Simulation summary

crystal  space group  system  method  remark  result  measured
BaBiSbO6  P312, No. 149  on the lattice of BaBiAsO6  mBJ  -  average electron effective mass 0.82 m_e  -
C4H3Cl2NS  P2_1/c, No. 14  at 3 GPa  LDA  -  average electron effective mass 1.31 m_e  -
MnCo2Al  P4/mmm  -  AM05+SOC  -  magnetic moment 1.02 Bohr magnetons per atom  MnCo2Al (B2/L2_1): saturation moment per atom 1 μB
Lu2Cu2SrPbS6  Amm2, No. 38  +1.5% uniaxial strain along [100]  MACE-MPA-0 (machine-learned potential)  -  energy relative to the unstrained structure 1.291 meV atom⁻¹; uniaxial stress (tension positive) 1.283 GPa  -
In2Ga4TeS3Se2  Cm, No. 8  -  HSE06+D3  -  theoretical direct band gap 1.986 eV  -
In5GaSb6  C222, No. 21  +3% biaxial strain in the (010) plane  PBEsol  -  mean atomic volume 34.5 Å³ per atom  -
Ti2TaOs  P4/mmm  -  WC  -  electronic DOS in a window of about ±0.2 eV centered on the Fermi energy 0.891 states/eV per atom; Fermi-surface average of v_F 3.892 10⁵ m/s  -
CrPSiO  Pmc21  spins 90° spiral  PBEsol  -  electronic DOS in a window of about ±0.4 eV centered on the Fermi energy 0.405 states/eV per atom; highest spin magnetic moment among all atomic sites 3.453 Bohr magnetons  -
CaLaGdCu6  P6_3/mmc, No. 194  -  PBEsol  -  theoretical band gap E_g 0.00 eV  -
Y3NiAl3Ge2  P-62m, No. 189  -  MACE-MPA-0 (machine-learned potential)  -  mean atomic volume 19.6 Å³ per atom  volume 19.31 Å³/atom (diffraction)
Hf2Nb3WN6  Amm2, No. 38  -  SevenNet-0 (machine-learned potential)  -  mean atomic volume 11.1 Å³ per atom  -
Sr4Ir4Ga2PbGe  I4mm  -  SCAN  -  theoretical band gap E_g 0.00 eV  -
PdAu2F5  C2/m, No. 12  +2% uniaxial strain along [100], other dimensions held  rev-vdW-DF2  doubtful  electronic DOS in a window of about ±0.2 eV centered on the Fermi energy 0.391 states/eV per atom  -
NaNi2In2  C2/m, No. 12  -  PBEsol  -  mean atomic volume 19.5 Å³ per atom  -
Cu4P2O9  Pnma, No. 62  -  r²SCAN  -  lowest ω_opt(Γ) (< 0 if imaginary) 44.95 1/cm  -
C12H8AgN5S3  C2, No. 5  -  vdW-DF  -  electronic DOS in a window of about ±0.4 eV centered on the Fermi energy 0.083 states/eV per atom  -